selenium(II) bromide in Pbcn, no. 60 | r2SCAN+rVV10 | calculated least direct gap: 1.31 eV
AgScS₂ in Pnma, no. 62 | DFT-HSE06 | calculated least direct gap: 2.58 eV
ZnGa₂P₄ in C2, no. 5 | DFT-HSE06 | calculated least direct gap: 1.34 eV
CsGaS3 in Cc | DFT-HSE06 | calculated least direct gap: 3.69 eV; vs lab value: CsGaS3 (P21/c): band gap 2.78 eV (powder, optical absorption edge)
aurous sulfate in C222, no. 21 | DFT-HSE06 | calculated least direct gap: 2.13 eV
Cs₃HgCl₅ in I4/mcm, no. 140 | DFT-r2SCAN | calculated least direct gap: 3.14 eV
beta-yttrium sulfide fluoride | DFT-HSE06 | calculated least direct gap: 4.37 eV
lead scandium antimonate in R3, no. 146 | DFT-HSE06 | calculated least direct gap: 4.12 eV
LiBeN in P21/c | DFT-HSE06 | calculated least direct gap: 4.43 eV
BrCl in P3121 | DFT-HSE06 | calculated least direct gap: 2.56 eV
BaMgCdAs₂ in P3m1, no. 156 | DFT-HSE06 | calculated least direct gap: 1.26 eV
Cd3SCl4 in R3m | DFT-HSE06 | calculated least direct gap: 2.97 eV